First-principles data

scandium oxyiodide (space group Pmmn) by PBEsol -> hole eff. mass (directional harmonic avg.) 0.899 m₀
La6SbBi5 (space group C2/m), -1.5% uniaxial strain parallel to [100] by MACE-MPA-0 (machine-learned potential) -> elastic strain energy 1.673 meV per atom, uniaxial normal stress (compression negative) -0.947 GPa
Cr3Ni (space group Pm-3n) by PET-OMat-S (machine-learned potential) -> bulk modulus B0 215 GPa
Sc4Au4Te7Se (space group R3m) by r²SCAN -> computed lowest direct bandgap 0.475 eV
Mo7Pt (space group P4/mmm) by PBEsol -> 589 nm reflectivity 64.09 %, refractive index at 589 nm 3.605, imaginary refractive index (589 nm) 4.354, refractive index at 193 nm 0.944, imaginary refractive index (193 nm) 3.043
C16H24I4CuN2 (space group C2) by r2SCAN+D3(BJ) -> maximum atom-resolved spin moment 0.372 Bohr magnetons
ScBN2 (space group P-6m2) by rev-vdW-DF2 -> atomic volume 10.2 Å³/atom
MnBSn (space group P2_1/m) by RPA@r2SCAN -> E_form 0.21 eV atom⁻¹
Ba2Nb5O9 (space group P4/mmm), +0.75% (100) biaxial strain by r2SCAN+D3(BJ)+SOC -> density of states within about 0.4 eV of the Fermi energy 0.177 states/eV per atom, elastic strain energy 1.969 meV per atom, mean in-plane stress (negative in compression) 3.110 GPa
TiWNi2Si2 (space group P2_1/m), at a pressure of 5 GPa by PET-OMat-S (machine-learned potential) -> atomic volume 12.6 Å³/atom
MnGa2SbO8 (space group Cmmm) by optB86b-vdW+U -> net magnetization 0.18 Bohr magnetons per atom
VZnBi (space group I4/mmm) by r2SCAN-L -> atomic volume 19.4 Å³/atom
InGa7Se7S (space group P3m1), +1% (0001) biaxial strain by PET-OMAD-S+D3(BJ) (machine-learned potential) -> atomic volume 23.4 Å³/atom
MgTa2S4 (space group Imm2) by SevenNet-0 (machine-learned potential) -> E_form -1.17 eV atom⁻¹
CsLiGeF6 (space group P312) by r²SCAN -> E_form -2.98 eV atom⁻¹
C12H8N4O2 (space group C2/m) by LDA (remark: doubtful: it includes the strain energy of another functional's geometry) -> E_form -0.10 eV atom⁻¹
Zn2V3MnO8 (space group R-3m), -1.5% biaxial strain in the (0001) plane by HSE06 -> net magnetization 0.71 Bohr magnetons per atom
Bi3SbSeTe5 (space group R3m), at a pressure of 0.5 GPa by r²SCAN -> computed band gap Eg 0.54 eV
SrHgIn3 (space group I4mm) by r2SCAN+D3(BJ)+SOC -> atomic volume 27.1 Å³/atom
Ge4SO7 (space group R3) by CAM-B3LYP -> computed lowest direct bandgap 4.556 eV, median energy of optical excitations 11.37 eV
C20H8S2 (space group P2_1/c), at a pressure of 6 GPa by HSE06+D3 -> d_max from S to its first coordination shell 1.747 angstrom, relative volume change -20.85 %
C6Al2Cl10N2S4 (space group P-1), +2% strain along the [001] axis, no transverse cell relaxation by r2SCAN+D3(BJ) (remark: doubtful) -> hole eff. mass (directional harmonic avg.) 3.337 m₀
ruthenium metal, -0.8% (0001) biaxial strain by r²SCAN -> atomic volume 13.4 Å³/atom [measured: unstrained Ru (P63/mmc): volume 13.55 Å³/atom (diffraction)]
FeMnSb2O8 (space group Cmmm) by PBEsol -> atomic volume 11.0 Å³/atom
SnV3S5Te3 (space group P3m1) by r2SCAN+D3(BJ) -> density of states within about 0.4 eV of the Fermi energy 0.405 states/eV per atom, spin polarization near the Fermi level 12.36 %, maximum atom-resolved spin moment 1.278 Bohr magnetons
cesium cobalt trichloride (space group P6_3/mmc) by LDA -> density of states within about 0.2 eV of the Fermi energy 0.941 states/eV per atom, spin polarization near the Fermi level -99.88 %, maximum atom-resolved spin moment 2.394 Bohr magnetons [measured: ordered moment 3.11 μB (for Co, extrapolated to 0 K, by neutron diffraction, on a single crystal)]
Hf7Rh6 (space group R-3m) by PBEsol -> E_form -0.72 eV atom⁻¹
AuSn (space group P4/mmm) by PET-MAD-S 1.6 (machine-learned potential) (remark: doubtful) -> E_form 0.06 eV atom⁻¹ [measured: AuSn (NiAs type, P63/mmc): formation enthalpy -30.1 kJ/mol (298 K)]
Cu2CdSiSe2Te2 (space group C2), -3% strain along the [001] axis, no transverse cell relaxation by r²SCAN -> hole eff. mass (directional harmonic avg.) 0.242 m₀, elastic strain energy 6.213 meV per atom, uniaxial normal stress (compression negative) -2.579 GPa
NaBiTi2O6 (space group R3), +2.4% biaxial strain in the (0001) plane by PET-OMAD-S (machine-learned potential) -> atomic volume 12.0 Å³/atom
LaZrNO2 (space group I2_12_12_1) by r2SCAN+rVV10 (remark: doubtful: it includes the strain energy of another functional's geometry) -> ΔE relative to Pmma -139.3 meV per atom
TiSeS (space group P-4m2) by rev-vdW-DF2 -> GH 10.83 GPa, Hill Young's modulus EH 27.75 GPa, C11 58.42 GPa, C12 8.10 GPa, C13 10.74 GPa